Calculated properties

crystal	space group	system	theory	result	lab value
O4SiSn	C2221, No. 20	-	MACE-MPA-0+D3(BJ) (machine-learned potential)	bulk modulus B 9 GPa	-
bcc Fe (110) surface	Im-3m, No. 229	t_film = 8.0 Å	PBE	average distance from each atom to its closest neighbor 2.447 Å; vertical distance between the film's topmost and bottommost nuclei 6.027 Å; separation of the closest pair of atoms 2.447 Å	-
3C-SiC	F-43m	-	LAK	V/N 10.4 Å3/atom	volume = 10.35 Å³/atom (diffraction)
IK	-	(001) surface slab, approximately 10 Å thick, with Na on the outermost K sites	HSE06	E_vac − E_VBM 6.84 eV	-